Calculated properties

Formula  Space group  System  Functional  Remark  Result  observed
CuAuSn<sub>8</sub>  C222  -  HSE  -  formation energy per atom 0.0 eV atom⁻¹  -
Ti<sub>3</sub>Sn  Pm-3m  -  WC  -  V/N 17 Å3/atom  -
BSi<sub>2</sub>P  I-42d  at 2 GPa  PET-MAD-S 1.6 (machine-learned potential)  -  lowest optical phonon frequency at Γ (imaginary shown as negative) 212.9 cm-1  -
In<sub>5</sub>AlN<sub>5</sub>As  P3m1  -  vdW-DF  doubtful: it includes the strain energy of another functional's geometry  formation energy per atom -0.1 eV atom⁻¹  -
LaBiO<sub>4</sub>  C2/c  -  GGA-PBEsol  -  lowest optical phonon frequency at Γ (imaginary shown as negative) 91.69 cm-1  -
PtNi<sub>3</sub>Ge<sub>2</sub>Si<sub>2</sub>  Amm2  -  SevenNet-0 (machine-learned potential)  -  V/N 13 Å3/atom  -
Ca4CoCuAg2N2  I4/mmm  on the lattice of Sr4CoCuAg2N2  SevenNet-l3i5 (machine-learned potential)  -  lowest optical phonon frequency at Γ (imaginary shown as negative) -119.3 cm-1  -
Ba<sub>2</sub>CaSi<sub>6</sub>  R-3  -  LDA  -  formation energy per atom -0.4 eV atom⁻¹  -
VRuIrGa  F-43m  at 3 GPa  r2SCAN+rVV10  -  net magnetic moment μ 0.3 Bohr magnetons per atom  -
VWCo<sub>2</sub>Sb<sub>2</sub>  P-4m2  -  MACE-MPA-0 (machine-learned potential)  without LO-TO splitting  highest phonon wavenumber at q = 0 (without LO–TO splitting) 237 cm-1  -
Zr<sub>3</sub>Ga  Pm-3n  -  GGA-PBEsol  -  lowest optical phonon frequency at Γ (imaginary shown as negative) 117.9 cm-1; λ 0.628; conduction-electron mean free path at 300 K 2.644 nm  -
In2SnPb  I-4m2  -1% uniaxial strain along [010]  r²SCAN  -  N(E) within ~0.2 eV of E<sub>F</sub> 0.520 states/eV per atom; strain energy per atom 0.170 meV atom⁻¹; axial stress under uniaxial loading (tensile positive) -0.243 GPa  -
VNi<sub>2</sub>Sn  Fm-3m  fixed NbNi<sub>2</sub>Sn cell  r²SCAN  without LO-TO splitting  highest phonon wavenumber at q = 0 (without LO–TO splitting) 188 cm-1  -
La2Rh4NiPdB2  I4/mmm  -  MACE-MPA-0 (machine-learned potential)  without LO-TO splitting  highest phonon wavenumber at q = 0 (without LO–TO splitting) 502 cm-1  -
YSc3P4  Pm-3m  -  r²SCAN  -  V/N 20 Å3/atom  -
Ta3Cr2  I4/mmm  -  PET-OMat-S (machine-learned potential)  -  formation energy per atom 0.0 eV atom⁻¹  -
ordered GaTe<sub>0.5</sub>Se<sub>0.5</sub>  R3m  (0001) biaxial strain, ε<sub>∥</sub> = +3%, ε<sub>⊥</sub> = 0  r2SCAN+D3(BJ)  -  strain energy per atom 15.50 meV atom⁻¹; mean in-plane stress σ<sub>∥</sub> (positive = tensile) 2.918 GPa  -
La<sub>3</sub>Bi<sub>6</sub>SbAs<sub>2</sub>  C2/m  +1% isotropic strain within the (010) plane  optB88-vdW  -  N(E) within ~0.4 eV of E<sub>F</sub> 0.602 states/eV per atom  -
ordered Cs<sub>0.5</sub>K<sub>0.5</sub>MgSb<sub>0.25</sub>As<sub>0.75</sub>  I4mm  -  r2SCAN+SOC  -  formation energy per atom -0.8 eV atom⁻¹  -
LaPt4Pd  F-43m  -  TM  -  formation energy per atom -0.6 eV atom⁻¹  -
CdSe  Fm-3m  at 0.5 GPa  LDA  without LO-TO splitting  highest phonon wavenumber at q = 0 (without LO–TO splitting) 111 cm-1  CdSe (P63mc) at ambient pressure: zone-centre TO phonon = 173.8 cm⁻¹ (single crystal, A1 or E1 not distinguished, Raman scattering)
coesite (SiO2)  C2/c  -  non-SCC DFTB (tight binding)  -  V/N 11 Å3/atom  volume = 11.45 Å³/atom (diffraction)
Hf<sub>2</sub>GeS<sub>4</sub>Se<sub>2</sub>  Cm  -0.5% uniaxial strain parallel to [010]  SevenNet-0+D3(BJ) (machine-learned potential)  without LO-TO splitting  highest phonon wavenumber at q = 0 (without LO–TO splitting) 312 cm-1  -
TaW<sub>2</sub>MoAs<sub>4</sub>  Amm2  fixed TaW<sub>2</sub>MoP<sub>4</sub> cell  r²SCAN  -  room-temperature resistivity 19 uOhm cm  -
Ag<sub>3</sub>AuSn  Cm  -  r²SCAN  -  N(E) within ~0.4 eV of E<sub>F</sub> 0.263 states/eV per atom; largest normal-mode wavenumber at the simulation cell's Brillouin-zone center 136.4 cm-1; mixing enthalpy with respect to I4/m Ag<sub>4</sub>Sn and I4/m Au<sub>4</sub>Sn -36.10 meV atom⁻¹  -
LaPdP  F-43m  -  PET-OMat-S (machine-learned potential)  -  lowest optical phonon frequency at Γ (imaginary shown as negative) 98.77 cm-1  -
MgSc<sub>2</sub>Sn  P4/mmm  -  PET-OMAD-S (machine-learned potential)  without LO-TO splitting  highest phonon wavenumber at q = 0 (without LO–TO splitting) 261 cm-1  -
Heusler TiCu<sub>2</sub>Al  -  -1.6% isotropic strain within the (001) plane  HSE  -  V/N 13 Å3/atom  unstrained TiCu2Al (Fm-3m): volume = 13.66 Å³/atom (diffraction)
SnHgS<sub>2</sub>  P3m1  -  r²SCAN  doubtful: the gap is so narrow that the bands may be inverted  electron effective mass 0.49 m₀  -
gamma-magnesium orthogermanate  -  -  LDA  -  mean high-frequency relative permittivity 3.326; directionally averaged long-wavelength refractive index 1.824; linear birefringence (e-ray index minus o-ray index) 0.000  refractive index = 1.768 (spinel, at 589 nm)
ordered In<sub>0.75</sub>Al<sub>0.25</sub>As<sub>0.75</sub>Sb<sub>0.25</sub>  Pmm2  -  r²SCAN  -  V/N 29 Å3/atom  -
In<sub>3</sub>GaAl<sub>2</sub>N<sub>6</sub>  P3m1  +1.2% isotropic strain within the (0001) plane  GGA-PBEsol  without LO-TO splitting  highest phonon wavenumber at q = 0 (without LO–TO splitting) 769 cm-1  -